Crystal, Space group, Case, Functional, Remark, E_f [eV atom⁻¹], measured
ZrCr3N4, Cmmm, -, revPBE, doubtful: it includes the strain energy of another functional's geometry, -0.83, -
beta-trisilicon tetranitride, -, initial space group P63/m, PW91, -, -1.25, "formation enthalpy -828 kJ/mol (powder, 298.15 K, fluorine combustion calorimetry)"
ClH2Li2Sb, Pm, -, vdW-DF, doubtful: it includes the strain energy of another functional's geometry, -0.65, -
AsPt5Tl, P4/mmm, -, LDA, doubtful: it includes the strain energy of another functional's geometry, -0.05, -
In3P2Sb, P3m1, -, r2SCAN+D3(BJ), -, -0.25, -
Li2O6SiW, P4/m, -, r2SCAN, -, -2.36, -
HfSi4Ta, Pmma, -, SevenNet-0 (machine-learned potential), -, -0.51, -
O5SnW, I4mm, -, r2SCAN, doubtful: it includes the strain energy of another functional's geometry, -1.84, -
In6Te7, P2_1/m, -, PET-OMAD-S (machine-learned potential), -, -0.25, -
Ag7Cu3Pd2Sn4, Pm, -, PBEsol, -, -0.09, -
AsNbO6Pb2, Pmm2, -, PBEsol, -, -1.71, -
CuN2Zr, R-3m, -, WC, doubtful, -0.79, -
spinel MgO4Rh2, -, -, PBEsol, -, -1.36, -
ordered Hg0.5Mg0.5CO3, R-3, -, MACE-MPA-0 (machine-learned potential), -, -1.66, -
TeMoO6, P4/mmm, -, LDA, doubtful: it includes the strain energy of another functional's geometry, -1.65, -
CrTaN2, R-3m, -, MACE-MPA-0 (machine-learned potential), -, -0.69, -